Cd4Te6O13Cl6 (P-1): calculated and measured properties

Volume: calculated: r²SCAN+rVV10 17.4 Å³/atom; r²SCAN+D4 17.59 Å³/atom | lab: 17.57 Å³/atom (293 K, diffraction)